Calculations on monoclinic Ca<sub>4</sub>PBiBrCl (space group #10) with DFT-HSE06 (remark: doubtful: the cell and its end members may not have kept one structure) yield an excess enthalpy over a mechanical mixture of P2/m Ca<sub>4</sub>PBiBr<sub>2</sub> and P2/m Ca<sub>4</sub>PBiCl<sub>2</sub> of 9.483 meV per atom.

Calculations on monoclinic MgGeO<sub>3</sub> (space group #11) (+3.6% (001) biaxial strain, out-of-plane dimension fixed) with rVV10 (remark: without LO-TO splitting) yield a top zone-centre optical mode of 762 cm⁻¹. In experiments on unstrained MgGeO3 (R-3), the highest zone-centre phonon is 719 cm⁻¹ (powder, 293 K, Raman spectroscopy).

Calculations on orthorhombic ordered Al<sub>0.25</sub>In<sub>0.25</sub>Ga<sub>0.5</sub>As<sub>0.75</sub>Sb<sub>0.25</sub> (space group #38) (+1.5% biaxial strain parallel to (001)) with DFT-PBEsol (remark: without LO-TO splitting) yield a top zone-centre optical mode of 313 cm⁻¹.

Calculations on AlSb (space group F-43m) (+2.4% biaxial strain in the (110) plane, other dimensions held) with N12-SX yield a computed bandgap of 1.70 eV. In experiments on unstrained AlSb (sphalerite, F-43m), the band gap is 1.6 eV (298 K).

With DFT (LDA), we obtain for monoclinic ordered GaP<sub>0.25</sub>Sb<sub>0.75</sub> (space group #8) a computed bandgap of 0.00 eV.

With DFT-r2SCAN, we obtain for rhombohedral Li<sub>4</sub>SrSb<sub>2</sub> (space group #166) a heat of formation of -0.93 eV per atom.

Calculations on rhombohedral ordered Ge<sub>0.3</sub>Si<sub>0.7</sub> (space group #160) with AM05 yield an average volume per atom of 20.9 A^3/atom.

With DFT-r2SCAN, we obtain for trigonal HfMoSi<sub>2</sub>C<sub>4</sub> (space group #156) (+2% (0001) biaxial strain, out-of-plane dimension fixed) a mean nearest-neighbour (NN) spacing of 1.960 angstrom, a smallest first-neighbour distance of silicon of 1.851 angstrom and a longest center-to-vertex distance in the Si coordination polyhedron of 1.996 angstrom.

Calculations on Cu2InScSe3S (space group P1) with DFT-PBEsol (remark: doubtful) yield a static dielectric constant κ of 13.1.

Calculations on Pd2CuSn4 (space group R-3m) (at 2 GPa) with BEEF-vdW yield a DOS within ~0.2 eV of E<sub>F</sub> of 0.395 states/eV per atom.

Calculations on cubic SrCu<sub>4</sub>Ag (space group #216) (at the lattice parameters of SrPd<sub>4</sub>Ag) with rMGGAC yield a computed bandgap of 0.00 eV.

With DFT-PBEsol, we obtain for tetragonal Rb<sub>2</sub>HgF<sub>5</sub> (space group #123) a DOS within ~0.2 eV of E<sub>F</sub> of 0.708 states/eV per atom, a C<sub>11</sub> of 24.92 GPa, a C<sub>12</sub> of 5.39 GPa, a C<sub>13</sub> of 14.44 GPa, a C<sub>33</sub> of 48.77 GPa and a C<sub>44</sub> of 0.16 GPa.

Calculations on L12 ZrAl3 (space group Pm-3m) (at 12 GPa) with HISS (remark: without LO-TO splitting) yield a top zone-centre optical mode of 390 cm⁻¹.

Calculations on monoclinic WP<sub>2</sub> (space group #12) (+3% biaxial strain parallel to (100)) with DFT-PBEsol yield an average volume per atom of 15.0 A^3/atom. As measured, unstrained WP2 (C2/m) has a volume of 14.60 Å³/atom (diffraction).

With DFT-r2SCAN, we obtain for Mg2AuN (space group R3m) a mass per unit volume of 7.555 g/cc, a mean nearest-neighbour (NN) spacing of 2.297 angstrom, a unit cell dimension a of 3.166 angstrom, a lattice parameter c of 19.72 angstrom and an average of the 3 shortest interatomic distances from the Mg site of 2.101 angstrom.

With SevenNet-l3i5 (machine-learned potential), we obtain for rhombohedral MgZn<sub>2</sub>Al<sub>2</sub>O<sub>6</sub> (space group #160) an average volume per atom of 10.9 A^3/atom.

Calculations on Cd4ZnS5 (space group R3m) with DFT-PBEsol yield a lowest ω<sub>opt</sub>(Γ) (< 0 if imaginary) of 30.04 cm⁻¹.

With HISS, we obtain for triclinic B<sub>2</sub>Al<sub>2</sub>NAs<sub>2</sub>P (space group #1) an electron effective mass m* of 0.28 mₑ.

Calculations on tetragonal BaVO<sub>2</sub>H (space group #123) with r²SCAN+rVV10 yield a heat of formation of -2.28 eV per atom.

Calculations on trigonal Sn<sub>2</sub>HfS<sub>3</sub>Se<sub>3</sub> (space group #156) with HSE06+D3(BJ) yield a computed bandgap of 1.37 eV.

With DFT-PBEsol, we obtain for Ta2ZrGe6 (space group C222) a computed bandgap of 0.00 eV.

Calculations on monoclinic Zn<sub>2</sub>SnSe<sub>2</sub>S<sub>2</sub> (space group #5) with DFT-r2SCAN yield an electron effective mass m* of 0.22 mₑ.

Calculations on monoclinic SrCa<sub>2</sub>Zn<sub>2</sub>P<sub>4</sub> (space group #12) with DFT-r2SCAN yield a highest zone-center phonon frequency of the computed cell of 445.2 cm⁻¹ and an excess enthalpy over a mechanical mixture of C2/m Sr<sub>3</sub>Zn<sub>2</sub>P<sub>4</sub> and C2/m Ca<sub>3</sub>Zn<sub>2</sub>P<sub>4</sub> of 25.34 meV per atom.

Calculations on monoclinic Zn<sub>5</sub>CdS<sub>4</sub>Te<sub>2</sub> (space group #8) with DFT-r2SCAN yield an excess enthalpy over a mechanical mixture of Imm2 Zn<sub>3</sub>S<sub>2</sub>Te and Imm2 Cd<sub>3</sub>S<sub>2</sub>Te of 14.48 meV per atom.

Calculations on orthorhombic ZnIn<sub>2</sub>O<sub>4</sub> (space group #74) (at the lattice parameters of ZnGa<sub>2</sub>O<sub>4</sub>) with DFT-PBEsol yield a computed bandgap of 0.88 eV.

Calculations on Ta2MoGa (space group P4/mmm) with PET-MAD-S 1.6 (machine-learned potential) yield a heat of formation of -0.22 eV per atom.

Calculations on rhombohedral PbHfO<sub>3</sub> (space group #160) (at 5 gigapascals) with SCAN yield an average volume per atom of 13.7 A^3/atom. Experimentally, PbHfO3 (Pbam) at ambient pressure has a volume of 14.12 Å³/atom (diffraction).

With rVV10, we obtain for CdI2-type VI<sub>2</sub> an average volume per atom of 32.3 A^3/atom.

With DFT-r2SCAN, we obtain for trigonal ordered Hg<sub>0.5</sub>Zn<sub>0.5</sub>Se (space group #156) a lowest ω<sub>opt</sub>(Γ) (< 0 if imaginary) of 16.50 cm⁻¹.

Calculations on α-TiPt (strained +3.38% in shear between [100] and [010]) with MEAM (force field) yield an E<sub>strain</sub> of 4.700 meV per atom and a stress in shear of 2.810 GPa.

Calculations on tetragonal Pb<sub>5</sub>Sb<sub>2</sub>OTe (space group #123) with SevenNet-0 (machine-learned potential) yield a heat of formation of -0.19 eV per atom.

With optB88-vdW, we obtain for orthorhombic Au<sub>2</sub>Ni<sub>3</sub>AgIn<sub>2</sub> (space group #21) a DOS within ~0.2 eV of E<sub>F</sub> of 0.540 states/eV per atom.